Within DFT-r2SCAN, rhombohedral Mg13RuRh6Cu21In (space group R3) is found to have a net spin moment of 0.0 μB/atom.
Within DFT-r2SCAN, a neutral nitrogen vacancy defect (v_{N}) in Zr2InN MAX phase (N-rich limit) is found to have a formation energy of 4.6 eV.
Ce6NbO12 (space group R-3) was studied in DFT-r2SCAN, where its Wulff-averaged surface energy equals 0.79 J m-2, its area fraction of the dominant facet family in the Wulff shape equals 72 %, its flatness of the Wulff polyhedron equals 1.01, its particle elongation (Gibbs–Wulff construction) equals 1, its ECS sphericity equals 0.85 and its 5 nm particle formation energy equals -3.534 eV per atom.
Sr16AcBi8Sc7O48 (space group P-1) was studied in DFT-r2SCAN, where its ΔEf equals -2.6 eV per atom.
triclinic PbBi6O4(PO4)4 (space group P-1) was studied in DFT-r2SCAN, where its modulus of elasticity in shear equals 37 GPa and its Young's modulus E equals 95 GPa.
cubic Mg3ZnO4 (space group I-43m) was studied in DFT-r2SCAN, where its ΔEf equals -2.6 eV per atom.
Fe2IrAl2 (space group I4/mmm) was studied in DFT-r2SCAN, where its maximum magnetic moment on an individual atom equals 2.56 μ_B, its magnetic polarization J equals 0.86 T, its abs((N_↑ − N_↓)/(N_↑ + N_↓)) at EF equals 53 % and its energy change from FM to the most stable non-FM ordering equals 8 meV per magnetic atom.
Within DFT-r2SCAN, ThCr2Si2-type LaCo2P2 (remark: the magnetic order is undecided) is found to have a net spin moment of 0.0 μB/atom. In the lab, LaCo2P2 (I4/mmm) shows a net moment of 0.184 μB/atom (at 2 K, from Arrott plots of the magnetisation, on a single crystal).
Within r²SCAN+rVV10, triclinic Li5Ga11Sb6SiSe12 (space group P1) is found to have a bulk modulus B0 of 42 GPa.
tetragonal BaHfN2 (space group P4/nmm) was studied in derived from a search for surface states (r²SCAN), where its surface-to-bulk band gap ratio (semilocal DFT) equals 78 %.
Within DFT-r2SCAN, triclinic RbTlCa6Nb16O32 (space group P1) is found to have a particle elongation (Gibbs–Wulff construction) of 1.04 and a flatness of the Wulff polyhedron of 4.5.
Within DFT-r2SCAN, monoclinic Cd2Si2AsP3 (space group C2) is found to have an electronic part of the relative permittivity at the r²SCAN level of 10.01.
Within DFT-r2SCAN, the O1-NiO2 (0001) surface (space group P-3m1) (remark: on (0001), next to O) is found to have a r2SCAN H2(g) dissociative chemisorption barrier of 1.53 eV, a H2 dissociated-state energy with the fragments next to each other (r2SCAN meta-GGA) of -0.78 eV and a DFT-r2SCAN transition-state energy for bond cleavage in H2 of 1.53 eV.
Zr36Cd18N19 (space group Amm2) was studied in DFT-r2SCAN, where its decomposition energy ΔEd (compound minus competing phases) equals 24 meV per atom and its D(EF) equals 0.44 per eV per atom.
the tetragonal Ta5WCrC5 (110) surface (space group I4mm) (nonmagnetic calculation) was studied in DFT-r2SCAN, where its specific surface energy equals 2.0 J m-2.
Within MS2, hydrogen at an interstitial site (H_{i}) in cubic CuBe5 (space group F-43m) is found to have a net spin moment change of the simulation cell after inserting one hydrogen atom of 0.00 μ_B.